Computed values

1. FeBr2, sheet: r2SCAN+rVV10 lattice parameter a 3.701 Å, mean nearest-neighbor separation 2.605 Å, geometric thickness (center to center of the outermost atoms) 2.982 Å
2. hexagonal close-packed Ir: DFT-PBE lattice parameter a 2.747 Å, c 4.450 Å, density ρ 21.95 g/cm^3, mean nearest-neighbor separation 2.732 Å, mean interatomic distance between iridium and its 12 nearest neighbouring atoms 2.740 Å; vs measured: Ir (Fm-3m): density 22.4 g/cm³ (298 K, rounded value)
3. ZrSSe, sheet, two layers, parallel, S over Se: PBE+D3(BJ) lattice parameter a 3.697 Å, mean nearest-neighbor separation 2.601 Å, geometric thickness (center to center of the outermost atoms) 9.526 Å, distance between the centres of the two layers 6.474 Å
4. Sn4S3Se4Te in P3m1: r2SCAN+D3(BJ) lattice parameter a 3.791 Å, c 24.80 Å, density ρ 5.456 g/cm^3, mean nearest-neighbor separation 2.673 Å, mean interatomic distance between tin and its 6 nearest neighbouring atoms 2.692 Å
5. MoSeTe, 2D form, two monolayers stacked with a 180° twist, tellurium above selenium: PBE+D3(BJ) lattice parameter a 3.389 Å, mean nearest-neighbor separation 2.599 Å, geometric thickness (center to center of the outermost atoms) 10.76 Å, distance between the centres of the two layers 7.256 Å
6. cubic perovskite LaAlO3: DFT-r2SCAN lattice parameter a 3.784 Å, density ρ 6.556 g/cm^3, mean nearest-neighbor separation 2.049 Å, mean interatomic distance between lanthanum and its 12 nearest neighbouring atoms 2.676 Å; vs measured: a = 3.812 Å (diffraction); LaAlO3 (rhombohedral perovskite, R-3c): density 6.51 g/cm³
7. MoSTe, 2D form, bilayer, 0° twist, S atop Te: PBE+D3(BJ) lattice parameter a 3.318 Å, mean nearest-neighbor separation 2.515 Å, geometric thickness (center to center of the outermost atoms) 10.45 Å, distance between the centres of the two layers 7.061 Å
8. ordered In0.5Ga0.5Se0.5Te0.5, 2D form, two monolayers stacked with a 180° twist, selenium above tellurium: PBE+D3(BJ) lattice parameter a 4.034 Å, mean nearest-neighbor separation 2.637 Å, geometric thickness (center to center of the outermost atoms) 14.34 Å, distance between the centres of the two layers 9.094 Å